Simulation summary

## trigonal AlGaAsSb [#156], (112̄0) facet, slab thickness = 8.4 Å
DFT (LDA) results
calculated direct band gap: 1.436 eV

## monoclinic Ga₅In₃P₆AsSb [#8]
AM05 results
calculated energy band gap: 0.15 eV

## monoclinic ordered In₀.₇₅Al₀.₂₅P [#8], (010) facet, slab thickness = 8.3 Å
HSE06@PBE results
calculated energy band gap: 2.11 eV
observed: In0.75Al0.25P (alloy, P63mc): band gap 2.05 eV (nanostructure, 300 K, cathodoluminescence)

## monoclinic TiGeSi [#15], (110) facet, slab thickness = 7.6 Å
DFT (r2SCAN) results
workfunction: 3.39 eV

## orthorhombic NbTiSi₄ [#38]
DFT-PBE results
density of states within about 0.2 eV of the Fermi energy: 0.416 states/eV per atom

## willemite-II Si3N4 [I-43d], C substituting for N, 1 in 16
PBE0@PBE results
remark: doubtful
calculated largest energy gap near the Fermi level: 2.970 eV
net magnetic moment of the simulation cell (spin only): 1 Bohr magnetons
observed: undoped Si3N4 (amorphous): band gap 5.0 eV (stoichiometric)

## Ni3AgIn8 [P422]
SevenNet-0 (machine-learned potential) results
average volume per atom: 20.2 Å3/atom

## trigonal ordered GaTe₀.₅Se₀.₅ [#156]
PBE+D3(BJ) results
unit-cell parameter a: 3.938 Å
c-axis length: 32.41 Å

## monoclinic Si₉C₈N [#8], two dopants in close proximity
DFT-PBE results
remark: doubtful: it includes the strain energy of another functional's geometry
defect–defect interaction energy (negative if attractive): 0.180 eV

## tetragonal CoFe₂Mn [#99], (110) facet, slab thickness = 3.9 Å
DFT (r2SCAN) results
density of states within about 0.2 eV of the Fermi energy: 0.689 states/eV per atom
DOS spin polarization near EF: -55.51 %
largest atomic spin magnetic moment: 3.689 Bohr magnetons

## triclinic Li₄H₄SeSO₁₀ [#1]
MACE-MPA-0 (machine-learned potential) results
average volume per atom: 11.6 Å3/atom

## monoclinic ZnMgSi₂N₄ [#4], point defect V_N⁰ (site 1 of 4), simulation box of 32 atoms
DFT-PBEsol results
net magnetic moment of the simulation cell (spin only): 1 Bohr magnetons
largest atomic spin magnetic moment: 0.274 Bohr magnetons

## orthorhombic ZrO₂ [#29], point defect Nb_Zr, dopant: Nb, 12.5%
DFT-PBEsol results
remark: doubtful
largest atomic spin magnetic moment: 0.615 Bohr magnetons

## hcp Al [#194], (101̄0) facet, slab thickness = 12.4 Å
revPBE results
density of states within about 0.4 eV of the Fermi energy: 0.481 states/eV per atom

## SnHfS₂Se₂, ultrathin sheet
DFT (r2SCAN) results
remark: doubtful
density of states within about 0.4 eV of the Fermi energy: 0.083 states/eV per atom

## trigonal ordered WS₁.₅Se₀.₅ [#156], point defect Bi_W (next to 3 S and 3 Se), substituted fraction x = 1/8
PBE+D3(BJ) results
calculated gap between the highest occupied and lowest unoccupied levels: 0.000 eV

## monoclinic WReS₂Se₂ [#6]
r²SCAN+rVV10 results
remark: doubtful: it includes the strain energy of another functional's geometry
energy relative to the composition-weighted average of WSSe and ReSSe in their R3m forms: -7.043 meV/atom

## cubic Zn₃P₂ [#206]
DFT (r2SCAN) results
unit-cell parameter a: 11.34 Å

## tetragonal CoLaSi [#129]
DFT (LDA) results
density of states within about 0.2 eV of the Fermi energy: 0.628 states/eV per atom
DOS spin polarization near EF: 21.01 %
largest atomic spin magnetic moment: 0.316 Bohr magnetons

## monoclinic Ga₂InAlSb₂As₂ [#6]
DFT-PBEsol results
Sb–neighbour distance averaged over the 4 closest atoms: 2.679 Å
As–neighbour distance averaged over the 4 closest atoms: 2.526 Å

## rhombohedral BiNa₄Sb₃Se₈ [#166]
MACE-MPA-0 (machine-learned potential) results
K0: 35 GPa

## rhombohedral ordered Mg₀.₅Zn₀.₅O [#166], (112̄0) facet, slab thickness = 9.0 Å
PW91 results
calculated energy band gap: 1.11 eV
observed: Mg0.5Zn0.5O (alloy): band gap 4.5 eV (film, metastable solid solution)

## Sc3Y2InAl3N9 [P31m]
DFT-PBEsol results
directionally averaged hole effective mass (harmonic mean): 0.481 m₀
energy relative to the composition-weighted average of ScInAlN₃ and ScYAlN₃ in their P3m1 forms: -13.24 meV/atom

## SnSSe [P3m1], Cl substituting for S (site 2 of 2), 1 in 8
PET-OMat-S (machine-learned potential) results
remark: doubtful: it includes the strain energy of another functional's geometry
substitutional energy: -0.68 eV

## monoclinic LiPSe₂ [#9], point defect V_Se⁰ (2-fold site), +2.4% biaxial strain in the (100) plane of the ordered structure, 32-atom supercell, referenced to the pure elements
SevenNet-0 (machine-learned potential) results
ΔEf: 0.48 eV

## orthorhombic Sn₄Cu [#68]
PET-MAD-S 1.6 (machine-learned potential) results
remark: doubtful
G_Hill: 17.75 GPa
VRH Young's modulus: 48.30 GPa
Poisson's ratio (Hill): 0.360
polycrystalline P-wave velocity: 3.366 km/s
polycrystalline shear wave velocity: 1.573 km/s
Debye temperature from elastic constants: 180.5 K

## monoclinic NaOH [#11], (010) facet, slab thickness = 8.4 Å
DFT-PBEsol results
IP: 4.23 eV

## trigonal ordered GaAs₀.₅Sb₀.₅ [#156], point defect Sb_Ga⁰ (next to 1 As and 3 Sb), relative to the pure elements, supercell of 36 atoms
DFT (r2SCAN) results
ΔEf: 2.19 eV

## hexagonal NbMoSe₄ [#187], point defect Mo_Nb⁰, relative to the pure elements, supercell of 24 atoms
PET-OMat-S (machine-learned potential) results
remark: doubtful: it includes the strain energy of another functional's geometry
ΔEf: 0.44 eV

## cubic KH [#225], (001) facet, slab thickness = 16.8 Å
optB88-vdW results
remark: doubtful
calculated energy band gap: 3.55 eV

## trigonal In₃NAsSb [#156], point defect V_N⁰, relative to the pure elements, supercell of 24 atoms
MACE-MPA-0 (machine-learned potential) results
ΔEf: -1.07 eV

## Sb2Se3 [Pnma], sheet, 3 layers
PBE+D3(BJ) results
average nearest-neighbor distance: 2.681 Å
distance between the outermost atomic planes: 17.07 Å
avg. interlayer spacing: 5.915 Å